Simulation summary

| compound | symmetry | case | functional | remark | result | experiment |
|---|---|---|---|---|---|---|
| NbTi3Sb2P2 | P3m1 | +1.5% [0001] uniaxial strain | PBEsol | - | volume 18 Å³ per atom | - |
| LiK2AgO2 | I4/mmm | - | HSE06 | - | calculated smallest direct gap 3.211 eV; hole mass (harmonic mean over directions) 1.913 m_e | - |
| Ba2LaS3 | P-3m1 | - | r2SCAN+SOC | - | density of states within about 0.2 eV of the Fermi level 0.332 states/eV per atom | - |
| CaMgY4O8 | Amm2 | - | MACE-MPA-0+D3(BJ) (machine-learned potential) | - | volume 14 Å³ per atom | - |
| Bi3AlSe6 | R3m | - | HSE06+D3(BJ) | - | calculated band gap 1.1 eV | - |
| Ca2Mg2Au4AlGa | C222 | - | PET-OMat-S (machine-learned potential) | - | volume 22 Å³ per atom | - |
| Sc6Ga2C | Fm-3m | on the lattice of Sc6Ga2O | BLYP | doubtful: the average over energy may be far from the value at the Fermi level itself, and can even change the other way | density of states within about 0.2 eV of the Fermi level 0.770 states/eV per atom | - |
| Mg2ScNbO6 | R3 | - | SevenNet-0 (machine-learned potential) | - | shear modulus (Hill average) 71.85 GPa; Young's modulus (Hill average) 186.7 GPa; elastic constant C11 262.6 GPa; elastic constant C12 119.1 GPa; elastic constant C13 100.8 GPa; elastic constant C33 235.3 GPa | - |
| HfCoNiSi3 | R3m | at 6 GPa | PET-OMat-S (machine-learned potential) | - | lowest optical phonon at the zone centre (negative if imaginary) 112.3 cm⁻¹ | - |
| LaNi3Cu2 | Cmmm | - | PBEsol | - | energy of formation -0.2 eV per atom | LaNi3Cu2 (P6/mmm): formation enthalpy -128.3 kJ/mol (298 K) |
| Mg3CdS4 | R-3m | with the lattice vectors of Mg3ZnS4 | r2SCAN | - | mean distance to the nearest neighbour 2.572 Å; mean distance from the Cd site to its 6 nearest neighbours 2.655 Å | - |
| monoclinic Ga2O3 | - | +1% [010] uniaxial strain | evGW0@r2SCAN | - | calculated smallest direct gap 4.686 eV | unstrained Ga2O3 (β, C2/m): smallest direct gap 4.9 eV (ARPES) |
| MgTiIrGa | F-43m | on the lattice of MgTiIrAl | PBEsol | - | calculated smallest direct gap 1.163 eV | - |
| In4Al3As2Sb5 | R3m | ε = +3% along [0001], all other strain components zero | MACE-MPA-0 (machine-learned potential) | without LO-TO splitting | top optical phonon 295 cm⁻¹ | - |
| SiO2 | Pnma | - | SevenNet-0 (machine-learned potential) | - | volume 9 Å³ per atom | SiO2 (P3121): volume 12.58 Å³/atom (diffraction) |
| chalcopyrite CuGaS2 | - | -2% [110] uniaxial strain | PET-OMat-S (machine-learned potential) | - | volume 19 Å³ per atom | unstrained CuGaS2 (I-42d): volume 18.75 Å³/atom (diffraction) |